PuRh3 in #221 was studied in DFT-HSE06, where its density of states within about 0.4 eV of the Fermi level equals 1.585 states/eV per atom.
Within MACE-MPA-0 (machine-learned potential), the (100) surface of Cs4RuO4 in #87 (17.0 Å film) (remark: not the ground state) is found to have a surface energy of 0.19 J/m².
Within DFT-HSE06, Sc2Te3 in #167 (remark: doubtful: it includes the strain energy of another functional's geometry) is found to have a formation energy of -1.43 eV per atom.
Within DFT-PBEsol, the (10-11) surface of Ag5Al2 in #166 (10.0 Å film) (remark: doubtful: the cells may differ in a second way, such as a distortion that only some of them made, so their differences needn't come from the stated change) is found to have a density of states within about 0.2 eV of the Fermi level of 0.327 states/eV per atom.
Within DFT-HSE06, Au_Rh in Mg3TiRh4 in #123 (1 in 16) is found to have a density of states within about 0.4 eV of the Fermi level of 0.260 states/eV per atom.
GaB4As5 in Imm2 was studied in LAK (remark: doubtful: it includes the strain energy of another functional's geometry), where its formation energy equals -0.04 eV per atom.
Within PET-OMAD-S (machine-learned potential), MgHg3SeTe3 in #160 is found to have a bulk modulus of 41 GPa.
Within r²SCAN+D3(BJ), Ta_La in fergusonite LaNbO4 (1 in 4) is found to have a net spin moment of the cell of 2 μB and a largest spin moment on one atom of 0.502 μB.
BaIr2In5 in #71 was studied in DFT-PBEsol, where its volume equals 23.6 Å³ per atom.
Ir in P63/mmc was studied in DFT-r2SCAN, where its calculated band gap equals 0.00 eV. In the lab, Ir (Fm-3m) shows a band gap of 0 eV (a metal, no gap).
Within DFT-r2SCAN, neutral V_Al in NiAl6 in #148 (63-atom cell) is found to have a density of states within about 0.4 eV of the Fermi level of 0.367 states/eV per atom.
Within HSE12+SOC, the (110) surface of Ti2NbCN2 in #107 (10.7 Å film) is found to have a work function of 2.95 eV.
Within DFT-HSE06, the (001) surface of FeCu8 in #139 (5.3 Å film) (remark: not the ground state; doubtful: it includes the strain energy of another functional's geometry) is found to have a surface energy of 1.39 J/m².
Sb6TeO12 in #148 was studied in HSE06+D3, where its lattice constant a equals 10.98 Å, its lattice constant c equals 9.096 Å, its density equals 5.507 g/cm³, its mean distance to the nearest neighbour equals 1.961 Å and its mean distance from Sb to its 3 nearest neighbours equals 1.991 Å.
V2Cu in #69 was studied in DFT-r2SCAN, where its calculated band gap equals 0.00 eV.
S_O (next to 4 Y) in Y6MoO12 in #148 (1 in 36) was studied in DFT-HSE06 (remark: doubtful: the cell isn't fully relaxed), where its calculated widest gap near the Fermi level equals 2.946 eV and its calculated gap between filled and empty levels equals 2.946 eV.
The (110) surface of TiIrZnGa in #216 (10.8 Å film) was studied in WC (remark: doubtful: it includes the strain energy of another functional's geometry), where its surface energy equals 1.68 J/m².
Within DFT-PBEsol, the (100) surface of V5Mo2 in C2/m (4.5 Å film) is found to have a surface energy of 3.19 J/m².
Within DD-RSH-CAM, Li2AgAsSe2S2 in #42 is found to have a calculated band gap of 2.21 eV.
Within MACE-MPA-0 (machine-learned potential), SrCa3Rh in P-1 (remark: without LO-TO splitting) is found to have a highest zone-center phonon of 210 cm⁻¹.
Within OFR2, a neutral Ag vacancy (site 3 of 3) in Sc6Ag5Bi in Immm (24-atom cell) is found to have a density of states within about 0.4 eV of the Fermi level of 1.000 states/eV per atom.
Ga_Pd in PdSnSe3 in #12 (1 in 6) was studied in DFT (LDA) (remark: doubtful), where its net spin moment of the cell equals 0.000 μB and its largest spin moment on one atom equals 0.000 μB.
Within DFT-r2SCAN, W_Ti (site 1 of 3) in Ti5C3Si2 in #166 (1 in 20) is found to have a density of states within about 0.4 eV of the Fermi level of 0.348 states/eV per atom.
Within PET-OMat-S (machine-learned potential), Al2SiS in #122 is found to have a bulk modulus of 65 GPa.